{"compound": "Ba2ZnMoO6", "space_group": "Fm-3m", "method": "HSE06", "calculated direct band gap [eV]": 3.793}
{"compound": "MgYNO", "space_group": "Pca2_1", "method": "DSH", "calculated direct band gap [eV]": 2.299}
{"compound": "post-perovskite MgGeO3", "space_group": "Cmcm", "method": "optB88-vdW", "calculated direct band gap [eV]": 2.127, "experiment": "MgGeO3 (Pbca): optical gap = 5.68 eV (polycrystal, 295 K, diffuse reflectance)"}
{"compound": "GaAl3SbAs3", "space_group": "P3m1", "method": "HSE06", "calculated direct band gap [eV]": 0.713}